compound & symmetry & case & method & remark & result & experiment \\
\hline
CdS & R3m & -1.5% uniaxial strain along [1-100] & PBEsol & - & electron effective mass m* 0.12 m_0 & unstrained CdS (wurtzite, zincblende): electron mass = 0.21 m_e (300 K) \\
Ti2SiGe & Pmmm & - & r2SCAN & - & first-shell Si bond distance (max.) 2.914 Å & - \\
PdPt₂AgO₆ & Cmmm & +2.4% biaxial strain in the (001) plane, other dimensions held & r2SCAN & - & reflectance at 589 nm 37.24 %; refractive index n (λ = 589 nm) 3.592; imaginary part of the refractive index at 589 nm 1.345; refractive index n (λ = 193 nm) 1.524; imaginary part of the refractive index at 193 nm 1.486 & - \\
Mo₄GaSiC₂ & P-6m2 & - & PET-MAD-S 1.6 (machine-learned potential) & - & Hill-averaged shear modulus GH 77.41 GPa; Young's modulus (Voigt–Reuss–Hill average) 204.5 GPa; elastic tensor component C11 268.4 GPa; elastic tensor component C12 112.2 GPa; elastic tensor component C13 174.6 GPa; elastic tensor component C33 273.0 GPa & - \\
SiHBr₃ & P6₃ & - & GLLB-SC & - & electron effective mass m* 1.04 m_0 & - \\
BaIrRhO₆ & P312 & - & PBEsol & - & enthalpy of formation -1.35 eV per atom & - \\
beta-Li₃TaO₄ & C2/c & +2% uniaxial strain along [001] & PBEsol & doubtful & hole eff. mass (directional harmonic avg.) 2.047 m_0 & - \\
Rh₆PdCu & C2/m & +0.75% biaxial strain in the (001) plane & r2SCAN & - & theoretical bandgap 0.00 eV & - \\
Ag₂CeN₂ & P-3m1 & +2.4% biaxial strain in the (0001) plane & HSE06 & - & theoretical direct gap Eg,dir 1.152 eV & - \\
AlIn2Se3 & P1 & +3.6% uniaxial strain along [010], other dimensions held & HSE06+D3 & - & theoretical direct gap Eg,dir 1.512 eV; strain energy 8.089 meV atom⁻¹; tension-positive uniaxial stress 2.478 GPa & - \\
Fe₃IrSi₄ & R3 & - & LDA & - & net magnetic moment μ 0.14 Bohr magnetons per atom & - \\
monoclinic SrAl₂O₄ & - & -1.5% biaxial strain in the (010) plane, other dimensions held & revM11 & - & threshold energy for strong absorption (10 per micrometer) 12.59 eV; reflectance at 589 nm 3.615 %; refractive index n (λ = 589 nm) 1.470; imaginary part of the refractive index at 589 nm 0.000; refractive index n (λ = 193 nm) 1.516; imaginary part of the refractive index at 193 nm 0.000 & unstrained SrAl2O4 (P21): refractive index = 1.649 (at 589 nm, least principal value) \\
PbFe₂ZrO₆ & R32 & on the lattice of PbAl2ZrO6 & PBEsol+DMFT & - & largest lasting magnetic moment of any d shell in the paramagnetic regime 4.586 μ_B; largest instantaneous d-shell magnetic moment 4.624 μ_B & - \\
CuW₈ & I4/mmm & - & MACE-MPA-0 (machine-learned potential) & - & elastic tensor component C44 106.9 GPa; polycrystalline Poisson's ratio ν (Hill average) 0.357; aggregate compressional wave velocity VP 4.743 km/s; shear sound speed (polycrystalline) 2.239 km/s; θD from elastic constants 299.7 K & - \\
delafossite AgGaO₂ & R-3m & +2.25% biaxial strain in the (0001) plane, other dimensions held & HSE06 & - & theoretical direct gap Eg,dir 3.326 eV; strain energy 11.76 meV atom⁻¹; average in-plane normal stress (+ tensile, − compressive) 6.848 GPa & unstrained AgGaO2 (Pna21): band gap = 2.2 eV (powder) \\
beta-Ga2Se3 & Cc & +3.6% shear strain between [100] and [010] & PBEsol & - & hole eff. mass (directional harmonic avg.) 0.280 m_0; strain energy 2.440 meV atom⁻¹; τ 0.889 GPa & - \\
Y₂MnZrS₆ & R3 & spins up-up-down & PBEsol+SOC & - & net magnetic moment μ 0.17 Bohr magnetons per atom & - \\
Cd₅SSeTe₃ & R3m & R3m order with 21% unlike pairs & r2SCAN & - & relative energy taking the R3m atomic ordering with 14% unlike-species pairs as zero 0.624 meV atom⁻¹ & - \\
Mn₂CoPb₃ & Cmmm & - & TASK & - & net magnetic moment μ 1.52 Bohr magnetons per atom & - \\
MnCN₂ & R-3m & - & PBEsol & - & net magnetic moment μ 0.00 Bohr magnetons per atom & - \\
MgScHf & I4mm & - & HSEsol & - & DOS within ~0.2 eV of EF 0.412 states/eV per atom; mean Fermi velocity ⟨vF⟩ 4.617 10⁵ m/s & - \\
Nb₃NiO₈ & Cm & on the lattice of V3NiO8 & r²SCAN+rVV10 & - & theoretical bandgap 0.00 eV & - \\
LaZnP & P6₃/mmc & - & PET-OMAD-S (machine-learned potential) & - & compression modulus 84 GPa & - \\
GaAlO₃ & Pnma & on the lattice of ScAlO3 & PBEsol & - & median of the optical transition energies 9.337 eV & - \\
SrCaAu₂Sn₂ & P-3m1 & - & PBEsol & - & atomic volume 24.7 Å³/atom & - \\
CrHfCN & Fdd2 & - & GAM & - & net magnetic moment μ 0.67 Bohr magnetons per atom & - \\
SrSc₂TiO₆ & P4/mmm & - & HSEsol & - & theoretical bandgap 0.89 eV & - \\
Rh₆CuNiAl₄ & I4/mmm & +2.4% biaxial strain in the (001) plane & BEEF-vdW & - & theoretical bandgap 0.00 eV & - \\
Au2GeSe3 & P31m & - & PET-MAD-S 1.6 (machine-learned potential) & without LO-TO splitting & ω_max(Γ) 219 cm⁻¹ & - \\
MoCrPt₆ & P4/mmm & +3% biaxial strain in the (100) plane, other dimensions held & BEEF-vdW & - & DOS within ~0.2 eV of EF 0.909 states/eV per atom; spin polarization near the Fermi level 46.83 %; largest local magnetic moment (spin contribution) 3.361 μ_B & - \\
Cu₆S₃Se₂Te & R3m & - & PBEsol & - & enthalpy of formation -0.14 eV per atom & - \\
In₃Al₂N₂Sb₃ & R3m & - & PBEsol & - & enthalpy of formation 0.12 eV per atom & - \\